crystal & space group & case & method & remark & WF [eV] & measured \\
\hline
PtCu$_{4}$ (10$\bar{1}$1) surface & R$\bar{3}$m & 9.1 Å thick film & revPBE & - & 4.5 & - \\
Zr$_{3}$CN$_{2}$ (010) surface & Immm & 4.6 Å thick film & DFT-PBEsol & - & 2.5 & - \\
TiNbMo$_{2}$ (010) surface & Imm2 & 4.5 Å thick film & DFT-PBEsol & - & 4.1 & - \\
titanium monosilicide (TiSi) & - & film, in (010) orientation,, thickness of about 13 Å, with substitution of the outermost Ti by Ta & PW91 & - & 3.9 & - \\
Sc3CoC4 & Immm & (100) surface, 5.1 Å film & DFT (LDA) & - & 4.1 & - \\
CsMoFeP$_{2}$ (100) surface & I$\bar{4}$m2 & 5.9 Å thick film & DFT-PBE & - & 3.2 & - \\
GaAl & R-3m & (10-10) surface, 10.1 Å film & DFT-PBE & - & 4.1 & - \\
Ru$_{2}$ZnSi (110) surface & P4/mmm & 8.2 Å thick film & DFT-PBE & - & 4.7 & - \\
LaMnSi$_{2}$ (001) surface & Cmcm & 4.0 Å thick film & RPBE & - & 3.1 & - \\
W2MoReS8 & - & sheet & DFT-PBEsol & - & 4.1 & - \\
TiGa$_{3}$ (111) surface & Pm$\bar{3}$m & 9.1 Å thick film & WC & - & 4.3 & - \\
CrB-type strontium monosilicide (001) surface & - & 12.1 Å thick film & DFT-PBE & - & 2.9 & - \\
molybdenum monophosphide (MoP) & P$\bar{6}$m2 & (11$\bar{2}$0) facet, 8.0 Å thick film & PW91 & - & 4.6 & - \\
ThAgPO (100) surface & P4/nmm & 9.9 Å thick film & optB86b-vdW & - & 3.5 & - \\
WMo2 & - & (001) film, about 13 Å thick ({110} on the underlying cubic axes) & DFT-PBEsol & - & 4.7 & - \\
TiIrSi$_{2}$ & - & film, in (010) orientation,, ca. 9 Å thick, in the ordered crystal's own setting & DFT-r2SCAN & - & 4.8 & - \\
Ta2SSe3 & Pm & sheet, 2 layers & PBE+D3(BJ) & doubtful & 5.6 & - \\
1T-chromium ditelluride & - & two-dimensional structure, layer count 3 & rev-vdW-DF2 & - & 5.3 & - \\
Bi$_{3}$SbTe$_{6}$ & - & neutral antisite Sb on the Te sublattice (SbTe) (site 1 of 6) in a sheet, 20-site supercell & DFT-PBE & doubtful & 5.2 & - \\
ScGe$_{2}$SbSe$_{5}$ & P3m1 & two-dimensional structure, layer count 2 & rev-vdW-DF2 & doubtful & 6.4 & - \\
ZrTiSi$_{4}$ (010) surface & Amm2 & 5.4 Å thick film & RPBE & - & 4.3 & - \\
LaYTe$_{6}$ & Amm2 & two-dimensional structure, 1-layer & DFT-PBE & - & 5.0 & - \\
delafossite PdCoO2 & R-3m & (11-20) surface, 8.4 Å film & DFT (LDA) & - & 5.0 & PdCoO2 (R-3m): work function 7.8 eV (single crystal, (0001) face, scanning tunnelling microscopy) \\
tungsten mononitride (WN) & P6$_{3}$mc & (10$\bar{1}$0) facet, 7.6 Å thick film & rev-vdW-DF2 & - & 4.6 & WN (phase not stated): work function 5 eV (capacitor top electrode material) \\